Crystal	Space group	System	Method	Calculated band gap [eV]	expt.
Pb2GeSSe2	I4mm	-	HSE	1.3	-
Ti2NbIn	Cmmm	-	GGA-PBEsol	0.0	-
zinc phosphide (ZnP2)	Pna2_1, orthorhombic	-	DFT-LDA	1.3	ZnP2 (P43212): band gap = 2.22 eV (roughly, an indirect gap, at 4.2 K, by optical absorption, on a single crystal)
aluminum bismuth oxide (AlBiO3)	C2/m, monoclinic	under biaxial strain of +2% in the (001) plane	MS1	2.6	-
PbSnZnBeAs4	I-4, tetragonal	-	HISS	0.7	-
Bi2O2Te	I4/mmm, tetragonal	uniaxial strain ε = +1% along [001]	HSE	0.2	-
Ti2CO	I41/amd	-	DFT-LDA	0.0	-
Sc2Ru3Ga	Cmmm	on the lattice of Sc2Ru3Sn	HSE	0.0	-